Within PET-OMat-S (machine-learned potential), La2MnIr2 in C2/m is found to have a ΔH_f of -0.51 eV/atom.

Within r2SCAN+D3(BJ)-ATM, orthorhombic TiAlRu intermetallic in Pmma, no. 51 is found to have a ΔH_f of -0.51 eV/atom.

Within HSE06 hybrid DFT, monoclinic AsSnTe₃ in P2₁/m, no. 11 (remark: doubtful: it includes the strain energy of another functional's geometry) is found to have a ΔH_f of -0.06 eV/atom.

Within DFT (PBEsol), monoclinic Bi₂Se₃Sn₃Te₃ in C2/m, no. 12 is found to have a ΔH_f of -0.27 eV/atom.

CdSb2 in I4122 was studied in PET-MAD-S 1.6 (machine-learned potential), where its ΔH_f equals -0.04 eV/atom.

Within SCAN, trigonal MgScPt₂Ga₂ intermetallic in P3̄m1, no. 164 (remark: doubtful: it includes the strain energy of another functional's geometry) is found to have a ΔH_f of -1.06 eV/atom.

orthorhombic Ca₄RhAl₃ intermetallic in Pmm2, no. 25 was studied in DFT (PBEsol), where its ΔH_f equals -0.29 eV/atom.

Within DFT (PBEsol), tetragonal V₃Co₂Pt intermetallic in P4/mmm, no. 123 is found to have a ΔH_f of -0.29 eV/atom.

Within rMS-RPBEl, rhombohedral S₅SeSn₃ in R3, no. 146 (remark: doubtful: it includes the strain energy of another functional's geometry) is found to have a ΔH_f of -0.29 eV/atom.

Within MS-B86bl, HfTi2PdNi3P4 in Pm is found to have a ΔH_f of -0.94 eV/atom.

Within vdW-DF-C09, MgZn4STe4 in I-4m2 is found to have a ΔH_f of -0.46 eV/atom.

Within RPA@r2SCAN, tetragonal calcium zirconium oxide CaZrO₃ in P4/mbm, no. 127 is found to have a ΔH_f of -3.50 eV/atom. Experimentally, CaZrO3 (Pnma) has a formation enthalpy of -1767 kJ/mol (298 K, Kubaschewski's thermochemical tables).

tetragonal MnCo₂Al intermetallic in P4/mmm, no. 123 was studied in MACE-MPA-0 (machine-learned potential), where its ΔH_f equals -0.34 eV/atom. Experimentally, MnCo2Al (alloy, Pm-3m) has a formation enthalpy of -110.4 kJ/mol (298 K, high-temperature direct synthesis calorimetry).

Within SCAN, Cd3SbBr3 in Pm-3m is found to have a ΔH_f of -0.66 eV/atom.

Within vdW-DF, rhombohedral Ba₂Pd₃ intermetallic in R3̄m, no. 166 (remark: doubtful: it includes the strain energy of another functional's geometry) is found to have a ΔH_f of -0.68 eV/atom.

Within r2SCAN meta-GGA, Ga8As7Sb in I-42m is found to have a ΔH_f of -0.42 eV/atom.